DFT results

crystal; symmetry; system; method; remark; result; observed
Fe2Co7Ni; P3m1, No. 156; +3% biaxial strain in the (0001) plane; DFT (PBE); -; "unit-cell parameter a 2.566 Å; unit-cell parameter c 20.11 Å; density 8.440 g/cm3; nearest-neighbor distance averaged over all atoms 2.474 Å; min. Ni–1NN distance 2.486 Å; d_max from Ni to its first coordination shell 2.566 Å"; -
Ti2Ta2Ru5Al; Amm2, No. 38; +1% uniaxial strain along [001]; r2SCAN meta-GGA; -; "unit-cell parameter a 3.096 Å; b lattice parameter 4.354 Å; unit-cell parameter c 22.03 Å; density 11.07 g/cm3; nearest-neighbor distance averaged over all atoms 2.647 Å; min. Ru–1NN distance 2.628 Å"; -
cubic barium stannate; -; -; DFT (PBEsol); -; "unit-cell parameter a 4.123 Å; density 7.202 g/cm3; nearest-neighbor distance averaged over all atoms 2.232 Å; min. Sn–1NN distance 2.062 Å; d_max from Sn to its first coordination shell 2.062 Å"; a = 4.118 Å (powder X-ray diffraction), density 7.23 g/cm³ (cubic, calculated from lattice constant)
Fe3CoPt4; C2/m, No. 12; +1% uniaxial strain along [001]; DFT (PBE); -; "unit-cell parameter a 9.274 Å; b lattice parameter 5.423 Å; unit-cell parameter c 4.685 Å; density 14.97 g/cm3; nearest-neighbor distance averaged over all atoms 2.677 Å; min. Pt–1NN distance 2.668 Å"; -
MgCd2ZnTe4; I-4, No. 82; -1% biaxial strain in the (001) plane; DFT (PBE); -; "unit-cell parameter a 6.415 Å; unit-cell parameter c 13.11 Å; density 5.077 g/cm3; nearest-neighbor distance averaged over all atoms 2.741 Å; min. Mg–1NN distance 2.803 Å; d_max from Mg to its first coordination shell 2.803 Å"; -
CaHf2O5; Cmcm, No. 63; -1.5% biaxial strain in the (001) plane; r2SCAN meta-GGA; -; "unit-cell parameter a 3.883 Å; b lattice parameter 10.54 Å; unit-cell parameter c 11.05 Å; density 7.006 g/cm3; nearest-neighbor distance averaged over all atoms 2.031 Å; min. Hf–1NN distance 1.955 Å"; -
SiGe; Ama2, No. 40; -0.8% uniaxial strain along [100]; r2SCAN meta-GGA; -; "unit-cell parameter a 3.893 Å; b lattice parameter 11.12 Å; unit-cell parameter c 7.847 Å; density 3.939 g/cm3; nearest-neighbor distance averaged over all atoms 2.376 Å; min. Si–1NN distance 2.365 Å"; -
SrAg2Si2; I4/mmm, No. 139; at 3 GPa; DFT (PBE); -; "unit-cell parameter a 4.354 Å; unit-cell parameter c 10.42 Å; density 6.043 g/cm3; nearest-neighbor distance averaged over all atoms 2.631 Å; min. Ag–1NN distance 2.614 Å; d_max from Ag to its first coordination shell 2.614 Å"; SrAg2Si2 (ThCr2Si2 type, I4/mmm) at ambient pressure: a = 4.38, c = 10.48 Å (X-ray diffraction), density 5.94 g/cm³ (X-ray density, X-ray diffraction)
ScInN2; C2/m; -; DFT (PBEsol); -; "unit-cell parameter a 16.73 Å; b lattice parameter 3.231 Å; unit-cell parameter c 5.590 Å; density 6.540 g/cm3; nearest-neighbor distance averaged over all atoms 2.261 Å; conventional unit-cell parameter β 108.7 degrees"; -
Zn2InAl3O8; Cm, No. 8; -1.5% biaxial strain in the (010) plane; DFT (PBE); -; "unit-cell parameter a 16.99 Å; b lattice parameter 3.226 Å; unit-cell parameter c 5.460 Å; density 5.077 g/cm3; nearest-neighbor distance averaged over all atoms 1.913 Å; min. Al–1NN distance 1.821 Å"; -
CuAlCl4; P2/m; -; PBE+D3(BJ); -; "unit-cell parameter a 5.750 Å; b lattice parameter 3.460 Å; unit-cell parameter c 6.239 Å; density 3.110 g/cm3; nearest-neighbor distance averaged over all atoms 2.348 Å; conventional unit-cell parameter β 91.98 degrees"; -
Ga4NPAs2; R3m, No. 160; -; DFT (PBE); -; "unit-cell parameter a 3.834 Å; unit-cell parameter c 37.62 Å; density 4.928 g/cm3; nearest-neighbor distance averaged over all atoms 2.268 Å"; -
KMgYH6; P3m1, No. 156; -; r2SCAN meta-GGA; -; "unit-cell parameter a 5.340 Å; unit-cell parameter c 3.887 Å; density 2.740 g/cm3; nearest-neighbor distance averaged over all atoms 2.020 Å"; -
KNaFe4As4; Cmmm; no spin; DFT (PBE); doubtful; "unit-cell parameter a 5.379 Å; b lattice parameter 13.03 Å; unit-cell parameter c 5.380 Å"; -
VMoSe3S; P3m1, No. 156; at 3 GPa; PBE+D3(BJ); -; "unit-cell parameter a 3.212 Å; unit-cell parameter c 11.99 Å; density 6.448 g/cm3; nearest-neighbor distance averaged over all atoms 2.444 Å; min. V–1NN distance 2.450 Å; d_max from V to its first coordination shell 2.452 Å"; -
Ba2LaNbS6; C2/m, No. 12; -0.8% biaxial strain in the (001) plane; DFT (PBE); -; "unit-cell parameter a 12.33 Å; b lattice parameter 7.165 Å; unit-cell parameter c 7.442 Å; density 4.258 g/cm3; nearest-neighbor distance averaged over all atoms 2.643 Å; min. S–1NN distance 2.457 Å"; -
SnGe3O8; Immm; +2.4% uniaxial strain along [010]; DFT (PBEsol); -; "unit-cell parameter a 5.894 Å; b lattice parameter 6.497 Å; unit-cell parameter c 6.465 Å; density 6.232 g/cm3; nearest-neighbor distance averaged over all atoms 1.904 Å; min. O–1NN distance 1.886 Å"; -
PtPdGe2; Pmc21; -; DFT (PBEsol); -; "unit-cell parameter a 3.644 Å; b lattice parameter 6.138 Å; unit-cell parameter c 5.728 Å; density 11.58 g/cm3; nearest-neighbor distance averaged over all atoms 2.485 Å; min. Pt–1NN distance 2.476 Å"; -
Fe4Co2PtNi; Amm2; -; DFT (PBEsol); -; "unit-cell parameter a 2.706 Å; b lattice parameter 5.635 Å; unit-cell parameter c 12.12 Å; density 10.69 g/cm3; nearest-neighbor distance averaged over all atoms 2.422 Å; min. Co–1NN distance 2.390 Å"; -
GeSi5N8; I-4, No. 82; -; DFT (PBEsol); -; "unit-cell parameter a 6.500 Å; unit-cell parameter c 6.547 Å; density 3.903 g/cm3; nearest-neighbor distance averaged over all atoms 1.750 Å"; -
LaLuO3; R-3c; -; DFT (PBEsol); -; "unit-cell parameter a 5.902 Å; unit-cell parameter c 14.17 Å; density 8.432 g/cm3; nearest-neighbor distance averaged over all atoms 2.198 Å"; -
Cs2Pt3S2Se2; Fmm2; -3% uniaxial strain along [100]; DFT (PBEsol); -; "unit-cell parameter a 6.313 Å; b lattice parameter 11.27 Å; unit-cell parameter c 13.82 Å; density 7.250 g/cm3; nearest-neighbor distance averaged over all atoms 2.669 Å; min. Pt–1NN distance 2.337 Å"; -
Na2ZnBr4; Pnma, No. 62; -0.75% biaxial strain in the (001) plane; r2SCAN meta-GGA; -; "unit-cell parameter a 14.37 Å; b lattice parameter 8.390 Å; unit-cell parameter c 6.775 Å; density 3.504 g/cm3; nearest-neighbor distance averaged over all atoms 2.557 Å; min. Na–1NN distance 2.909 Å"; Na2ZnBr4 (Pnma): a = 14.463, b = 8.53, c = 6.766 Å (diffraction, on the paper's own axes)
Fe3SSe2; P-6m2, No. 187; -; DFT (PBE); -; "unit-cell parameter a 3.713 Å; unit-cell parameter c 15.29 Å; density 6.504 g/cm3; nearest-neighbor distance averaged over all atoms 2.428 Å"; -